CdHg4Se5 (I-4m2) was studied in PBE+D3(BJ), where its theoretical energy gap equals 0.0 eV.
Within DFT (PBEsol), MoReS₆ (P4/m) (at p = 2 GPa) is found to have a theoretical energy gap of 0.0 eV.
Ba₂CeCrS₆ (P4/mmm) was studied in DFT (PBEsol), where its theoretical energy gap equals 0.0 eV.
BiCuOTe (P4/nmm) was studied in DFT (PBEsol), where its theoretical energy gap equals 0.0 eV. Experiment gives it a band gap of 0.4 eV (optical measurement).
Within r²SCAN+D3(BJ)-ATM, InOH (Fddd) is found to have a theoretical energy gap of 2.6 eV.
Within DFT-LDA, NbO₄Y (P2₁/c) ((100) plane strained biaxially by -1.5%) is found to have a theoretical energy gap of 2.2 eV. In the lab, NbO4Y (C2/c) shows an optical gap of 4.4 eV (at an unstated temperature, from Tauc plots of transmittance, on a single crystal).
Within DFT (PBEsol), O₄TiZr (Cmmm) ((100) plane strained biaxially by -1.6%) is found to have a theoretical energy gap of 2.1 eV. When unstrained O4TiZr (alloy, Pbcn) is measured, the band gap is 3.65 eV (diffuse reflectance at room temperature).
GaInO₃ (Cm) was studied in HSE06@PBE, where its theoretical energy gap equals 2.5 eV. In the lab, GaInO3 (β-Ga2O3 type, C2/m) shows a band gap of 3.3 eV (approximate).
Within PBE+D3(BJ), ClLi (P6₃mc) (at p = 1 GPa) is found to have a theoretical energy gap of 6.0 eV. Experiment gives ClLi (Fm-3m) at ambient pressure a band gap of 9.33 eV.
Within HSE06 hybrid DFT, Ge₄STe₃ (Pm) (uniaxial ε_[001] = +2%, ε⊥ = 0) (remark: doubtful: the step to a band edge, which was taken from another method's bands, may not hold here) is found to have a theoretical energy gap of 0.6 eV.
Bi₂O₃ (Fd3̄m) was studied in HSE06@PBE, where its theoretical energy gap equals 3.9 eV. In experiments on Bi2O3 (phase not stated), the band gap is 2.8 eV (n-type).
Within DFT (PBEsol), ScSn2BiO6 (Amm2) is found to have a theoretical energy gap of 0.0 eV.
Within HSE06@PBE, Li₂NbO₆Ta (Pmm2) is found to have a theoretical energy gap of 3.8 eV.
Within rev-vdW-DF2, HfSn2S6 (C2/m) (at 3 GPa) is found to have a theoretical energy gap of 0.0 eV.
Ge₂Sc₂Te₅ (P3̄m1) was studied in DFT-LDA, where its theoretical energy gap equals 0.5 eV.
Hf3S4Se2 (P3m1) was studied in HSE06@PBE, where its theoretical energy gap equals 1.3 eV.